Simulation summary

formula & space group & system & functional & remark & result & experiment \\
\hline
MgSSeZn & P3m1, trigonal & biaxial ε_∥ = +3%, (0001) plane & HSE06@PBE & - & computed band gap 2.5 eV & - \\
CdMnSSe & Cm, monoclinic & - & SevenNet-0 (machine-learned potential) & - & formation energy -0.5 eV/atom & - \\
As2B4NP & Pmm2, orthorhombic & at p = 6 GPa & PBE+D3(BJ) & - & lattice constant b 6.063 Å; density 3.882 g/cm³; mean distance to the nearest neighbour 1.712 Å; change in volume -13.67 % & - \\
GeSiO4 & P21/c & +2% uniaxial strain along [001] & HSE06@PBE & - & computed band gap 4.5 eV & - \\
ordered Na0.5Li0.5S & P6_3/mmc, hexagonal & biaxial ε_∥ = +1.5%, (0001) plane & SevenNet-l3i5+D3(BJ) (machine-learned potential) & - & volume 19 Å³/atom & - \\
AgAsClNi & R3m, rhombohedral & biaxial ε_∥ = +1.5%, (0001) plane & r²SCAN & - & density of states within about 0.2 eV of the Fermi level 0.700 states/eV per atom; mean Fermi velocity 2.633 10⁵ m/s & - \\
NbO4Sb & Pnna, orthorhombic & - & PBE & doubtful: it includes the strain energy of another functional's geometry & formation energy -2.0 eV/atom & - \\
N8Si5Ti & F-43m, cubic & - & WC & - & volume 9 Å³/atom & - \\
Al3Ga2N6Y & P3m1, trigonal & biaxial ε_∥ = -1.2%, (0001) plane & PBEsol & - & computed smallest direct gap 0.955 eV & - \\
B3GaN2P2 & P-6m2, hexagonal & - & r²SCAN+rVV10 & doubtful: the gap is so narrow that the bands may be inverted & mean electron effective mass 0.09 m_e & - \\
L12 Ag3In & - & - & PBEsol & - & lowest optical phonon at the zone centre (negative if imaginary) 97.55 cm⁻¹ & - \\
LiMgMn3O8Zn & R3m, rhombohedral & biaxial ε_∥ = -1.5%, (0001) plane & SevenNet-l3i5 (machine-learned potential) & - & volume 10 Å³/atom & - \\
Ge2O6Sn & C222, orthorhombic & constrained to the Ti2SnO6 lattice & PBEsol & - & shear modulus (Hill average) 29.57 GPa; Young's modulus (Hill average) 75.43 GPa & - \\
ordered In0.25Ga0.75N & P3m1, trigonal & biaxial ε_∥ = +0.5%, (0001) plane & LDA & - & energy relative to the unstrained cell 0.697 meV/atom; mean in-plane stress, positive in tension 1.816 GPa & - \\
ZrSiO4 & P-6m2 & - & SevenNet-l3i5+D3(BJ) (machine-learned potential) & - & volume 24 Å³/atom & ZrSiO4 (I41/amd): volume = 10.93 Å³/atom (diffraction) \\
BiMg3Sb & P3m1, trigonal & - & PBE+D3(BJ) & without LO-TO splitting & highest zone-center phonon frequency 248 cm-1 & - \\
AlAsGaSb & P3m1, trigonal & +1% [1-100] uniaxial strain & PBE & - & computed band gap 0.0 eV & - \\
ZnIn2Se4 (zinc indium selenide) & I-4, tetragonal & biaxial ε_∥ = -2%, (001) plane & PBEsol & without LO-TO splitting & highest zone-center phonon frequency 223 cm-1 & - \\
Al3C5Ta3 & P6_3/mmc, hexagonal & at p = 10 GPa & PBEsol & - & lattice constant a 3.204 Å; lattice constant c 26.23 Å; density 9.739 g/cm³; mean distance to the nearest neighbour 2.058 Å; shortest distance from C to its first shell of neighbours 1.850 Å; longest distance from C to its first shell of neighbours 2.226 Å & - \\
AgNiO6Si2 & C2/c, monoclinic & - & PBE+U & - & net magnetic moment 0.0 μB/atom & - \\
hexagonal molybdenum phosphide & - & biaxial ε_∥ = -3%, (0001) plane & PBEsol & - & computed band gap 0.0 eV & unstrained MoP (P-6m2): band gap = 0 eV (a metal, no gap) \\
Ge4PbSn & P3m1, trigonal & - & PET-OMat-S (machine-learned potential) & - & elastic constant C44 22.52 GPa; Poisson's ratio (Hill average) 0.264; longitudinal speed of sound in a polycrystal 3.628 km/s; transverse speed of sound in a polycrystal 2.055 km/s; elastic Debye temperature 221.0 K & - \\
ordered CdSe0.75Te0.25 & P3m1, trigonal & -3% [0001] uniaxial strain & HSE06 & - & computed band gap 1.1 eV & - \\
Pt2Se3Te & P3m1 & -2.4% biaxial strain in the (0001) plane & r²SCAN & - & density of states within about 0.2 eV of the Fermi level 0.517 states/eV per atom & - \\
PbTe2Zn & - & freestanding sheet, under an in-plane biaxial strain of -0.5% & AM05 & - & energy relative to the unstrained cell 0.056 meV/atom; mean in-plane stress, positive in tension -0.292 N/m & - \\
V4AlTe8 & F-43m & - & r²SCAN & doubtful: it includes the strain energy of another functional's geometry & formation energy -0.5 eV/atom & - \\
Al3Cu & C2/m, monoclinic & - & r²SCAN & - & volume 15 Å³/atom & - \\
InO8Si2Ta & I-4m2, tetragonal & - & PBE & - & mean electron effective mass 1.50 m_e & - \\
AlSc2Ga3N6 & P3m1 & +2% uniaxial strain along [0001] & PBEsol & - & hole mass (harmonic mean over directions) 0.715 m_e; energy relative to the unstrained cell 5.349 meV/atom; uniaxial stress, positive in tension 8.903 GPa & - \\
H4Pb & Cmcm, orthorhombic & constrained to the SnH4 lattice & PBEsol & - & density of states within about 0.2 eV of the Fermi level 0.151 states/eV per atom & - \\
ReS2Se2W & P-6m2, hexagonal & - & PBEsol & - & density of states within about 0.2 eV of the Fermi level 0.488 states/eV per atom & - \\
AsGa6N3P2 & P3m1, trigonal & biaxial ε_∥ = +2.4%, (0001) plane & PBEsol & - & volume 16 Å³/atom & - \\